Simulation summary

HSE06+D3 predicts that YZnAsO (P4/nmm) has a magnetic moment of 0.00 μB/atom. r2SCANh predicts that orthorhombic Ga12 Hf1 In8 La11 O48 (F222, no. 22) has a formation energy of -2.70 eV/atom. TASK predicts that rhombohedral aluminum carbide has a calculated excess of the least direct gap over the band gap in TASK of 0.72 eV. r2SCAN+rVV10 predicts that the (10-14) surface of HgCdTeSe (R3m) has a surface energy of 0.35 J/m2. r²SCAN predicts that V_Cu⁰ in tetragonal As1 Cu1 In2 S2 (I4̄m2, no. 119) (Cu-rich conditions) has a formation energy of 0.78 eV. the study of adsorption in the RPA (on RPBE's orbitals and r2SCAN+rVV10's structures) gives the (11-20) surface of wurtzite CdTe (P63mc) (sites: 1) an adsorption energy of CO in the RPA of -0.14 eV. GGA-PBEsol gives the (010) facet of orthorhombic magnesium germanium nitride a surface energy of 1.80 J/m2. r2SCAN+rVV10 predicts that the (101̄1) facet of hexagonal Ag1 La3 S7 Sn1 (P6₃, no. 173) (remark: may be polar) has a surface energy of 0.84 J/m2. r2SCANh gives orthorhombic As2 Cs2 Pd1 (Cmcm, no. 63) a volume of 34.3 Å³/atom. r²SCAN gives the (011̄2) facet of rhombohedral Al4 Co2 Mn1 (R3̄m, no. 166) a surface energy of 2.03 J/m2. r²SCAN gives orthorhombic Cu2 Y1 (Imma, no. 74) a root-mean-square Fermi velocity of 4.64 10⁵ m/s, a plasma frequency along a of 5.23 eV, a plasma frequency along b of 3.47 eV and a plasma frequency along c of 3.86 eV. r²SCAN predicts that orthorhombic Al1 Ca2 O5 V1 (Ima2, no. 46) has a largest atomic moment of 1.40 μB, a magnetisation of 0.00 T and a lead of parallel spins over the best other order of -24 meV per magnetic atom. r²SCAN predicts that hexagonal Bi3 Ca5 O1 (P6₃/mcm, no. 193) (remark: the magnetic order is undecided) has a magnetic moment of 0.04 μB/atom. the study of a defect (r2SCAN, against HSE06's band edges) predicts that Caᵢ in hexagonal SrAl₂O₄ (strontium aluminate) (P6₃, no. 173) has a defect's formation energy in mid-gap, under the growth that favours it of -1.79 eV and an interstitial's formation energy in mid-gap, from its element of -2.69 eV. a search for hops corrected in HSE06 (with a learned potential, which alone relaxed some or all structures) predicts that cubic Ca1 Cu3 O4 (Pm3̄n, no. 223) (ion: O, by: vacancy, directions: 1) (remark: here with no correction for the supercell's size) has a migration barrier for O by vacancies along the easiest path, by HSE06 of 0.45 eV. r2SCANh predicts that hexagonal Ag1 Ge1 La3 S7 (P6₃, no. 173) has a calculated least direct gap of 3.02 eV, a density of 4.87 g/cm³ and an energy above competing phases of -37 meV/atom. In the lab, it shows a band gap of 2.5 eV (hexagonal) and a density of 4.966 g/cm³ (hexagonal, calculated from X-ray cell). r2SCAN+rVV10 predicts that tetragonal Bi1 Ca1 Nd1 (I4/mmm, no. 139) has a bulk modulus of 40 GPa. r2SCAN+rVV10 predicts that monoclinic Ba2 Cu1 I1 O2 (P2₁/m, no. 11) has a shear modulus of 12 GPa and a Young's modulus of 33 GPa. r2SCAN+rVV10 predicts that the (102) facet of tetragonal ordered MgTe₀.₇₅Se₀.₂₅ (I4̄2m, no. 121) has an ionization potential of 6.08 eV. r²SCAN predicts that the (100) facet of tetragonal Ho1 Rh2 Sn1 (I4/mmm, no. 139) has a work function of 3.70 eV. r2SCAN+U gives monoclinic O5 Pb2 W1 (C2/m, no. 12) a formation energy of -1.84 eV/atom. the RPA on formation and cohesion (on r2SCAN's orbitals) predicts that MoSi2-type Ti₂Pd (remark: from hcp Ti) has a formation energy by the RPA of -0.46 eV per atom. HSE gives aragonite-type lanthanum borate a calculated least direct gap of 6.72 eV and a calculated band gap with spin-orbit coupling of 6.68 eV. r²SCAN gives cubic Al1 Co4 Fe3 (Im3̄m, no. 229) (elements: metals) an energy of the cheapest swap of two unlike atoms of -0.21 eV. RPBE gives the (213̄0) facet of hexagonal Bi1 In2 (P6₃/mmc, no. 194) a work function of 3.79 eV. r2SCAN+U gives tetragonal Ba1 Mo1 O3 (P4/mmm, no. 123) a largest atomic moment of 1.05 μB, a magnetisation of 0.00 T, a size of the spin polarisation at Fermi level of 0.00 % and a lead of parallel spins over the best other order of -113.5 meV per magnetic atom. r2SCAN+rVV10 gives the (112̄) facet of monoclinic Li2 Pb2 S3 (C2/m, no. 12) a surface energy of 0.46 J/m2. r²SCAN gives the (311) facet of tetragonal B2 Ru5 Si1 Zr2 (P4/mbm, no. 127) a surface energy of 2.68 J/m2. G0W0 from r2SCAN gives tetragonal double perovskite Sr₂GaSbO₆ a calculated band gap by G0W0 of 3.96 eV. As measured, it has a band gap of 3.83 eV (B-site ordered tetragonal double perovskite, powder, 300 K, diffuse reflectance). HSE predicts that Nd4Ti3SnO14 (R-3m) (remark: 4f levels left out) has a calculated least direct gap of 4.72 eV. r²SCAN gives the (112̄1) facet of hexagonal Ho1 In1 Pt1 (P6̄2m, no. 189) a surface energy of 1.19 J/m2. r2SCAN+rVV10 predicts that Zr2SeS2 (Fddd) has a formation energy of -1.78 eV/atom.